Calculated properties

VCo3Be2 [P-3m1, #164]; r²SCAN; volume 9.6 Å³/atom
CrRuAl3 [Pm-3m, #221]; r²SCAN; volume 14.5 Å³/atom
Zn2SnAs2Te [P3m1, #156]; r2SCAN+rVV10; volume 26.0 Å³/atom
ZrNb2O5 [I-4m2, #119]; r²SCAN; volume 13.1 Å³/atom
Mn3Rh3Si2B [P-62m]; r²SCAN; volume 12.6 Å³/atom
AgMnSbO4F2 [P-1]; r2SCAN+U+rVV10; volume 11.4 Å³/atom
FeOsO4 [P2/c, #13]; r²SCAN; volume 10.4 Å³/atom
TiGeF6 [R3, #146]; r²SCAN; volume 15.8 Å³/atom
LaTiSbS6 [P6_322, #182]; r2SCAN+rVV10; volume 26.7 Å³/atom
beta-SeO2 [Pmc21]; r2SCAN+rVV10; volume 13.9 Å³/atom; vs experimental value: SeO2 (P42/mbc): volume 14.75 Å³/atom (286 K, diffraction)
Cu3VS3 [P6_3/mmc, #194]; r2SCAN+rVV10; volume 16.6 Å³/atom
RhVS4 [P2/c, #13]; r2SCAN+rVV10; volume 18.3 Å³/atom
CrVO5 [P4/n, #85]; r2SCAN+U; volume 12.2 Å³/atom
CaAlSn5 [R3m]; r²SCAN; volume 32.4 Å³/atom
TiMoN2 [P6_3/mmc, #194]; r²SCAN; volume 9.7 Å³/atom
Te2S5 [P2/c]; r2SCAN+rVV10; volume 28.8 Å³/atom
Pr6CoBr10 [P-1, #2]; r2SCAN+rVV10; volume 33.8 Å³/atom
MgBeO2 [Pmn21]; r²SCAN; volume 8.1 Å³/atom
NaAgPdSe2 [Cmc2_1, #36]; r2SCAN+rVV10; volume 20.4 Å³/atom
Ag2Ge2RuS5 [R-3m, #166]; r2SCAN+rVV10; volume 18.8 Å³/atom
AgHgBr3 [Pmn21]; r2SCAN+rVV10; volume 28.1 Å³/atom
Ta2NiC2 [I4/mmm]; r²SCAN; volume 11.3 Å³/atom
Th3AuAsSe [Imm2, #44]; r2SCAN+rVV10; volume 27.2 Å³/atom
TiNb2O5 [P1]; r2SCAN+U; volume 11.4 Å³/atom